Within r2SCAN+U, Fe$_2$(AsO$_4$)(PO$_4$) (P1, #1) is found to have a density of 2.74 g/cc and an E$_{compound}$ − E$_{competing}$ phases of 39 meV/atom.
Within an optimally tuned hybrid with spin-orbit coupling, Li$_2$BaSiS$_4$ (I-42m, #121) is found to have a computed bandgap of 4.6 eV.
Tl3SeF (R-3) was studied in vdW-DF-cx, where its density equals 8.27 g/cc and its E$_{compound}$ − E$_{competing}$ phases equals 87 meV/atom.
Within PBE, CoWOF$_6$ (Cmc2$_1$, #36) is found to have an atomic volume of 15 Å³/atom.
K$_4$VP$_2$I$_2$ (P4$_2$/m, #84) was studied in r2SCAN (remark: the magnetic order is undecided), where its net magnetization equals 0.1 μB per atom.
Within r2SCAN, ZrGeTe (I4/mmm, #139) is found to have a bulk modulus B of 87 GPa.
Within HSE06, RbBe$_2$F$_5$ (P321, #150) is found to have a net magnetization of 0.0 μB per atom.
Within DD-r2SCANH with spin-orbit coupling, CsCuC2 (P42/mmc) is found to have a computed bandgap of 3.8 eV.
chalcopyrite CuInS2 (I-42d) was studied in r2SCAN+rVV10, where its density equals 4.81 g/cc, its E$_{compound}$ − E$_{competing}$ phases equals -33 meV/atom and its energy of cohesion equals 3.87 eV atom⁻¹. In experiments on it, the density is 4.75 g/cm³ (chalcopyrite).
Within PBE, La$_3$Ni$_4$Zn$_4$ (Immm, #71) is found to have a modulus of rigidity (G) of 19.2 GPa and an elastic modulus (E) of 53 GPa.
Within PBE, Ir4PbB4 (P42/n) is found to have a net magnetization of 0.0 μB per atom.
Within r2SCAN, CsNa2Pb2Cl7 (I4/mmm) is found to have a density of 3.76 g/cc, an E$_{compound}$ − E$_{competing}$ phases of 49 meV/atom and an energy of cohesion of 3.21 eV atom⁻¹.
Cd2SiO4 (Fddd) was studied in r2SCAN+rVV10, where its density equals 6.08 g/cc, its E$_{compound}$ − E$_{competing}$ phases equals -16 meV/atom and its energy of cohesion equals 4.81 eV atom⁻¹.
Within PBE, Mn$_3$O$_2$S (C222$_1$, #20) is found to have an energy gain of the FM state over the most stable alternative spin configuration of -428 meV per magnetic atom.
Within r2SCAN, CaSiO$_3$ perovskite (I4/mcm, #140) is found to have an atomic volume of 9 Å³/atom. In the lab, CaSiO3 (P-1) shows a volume of 12.56 Å³/atom (diffraction).
Within r2SCAN, AuSnAs (C2, #5) is found to have an atomic volume of 25 Å³/atom.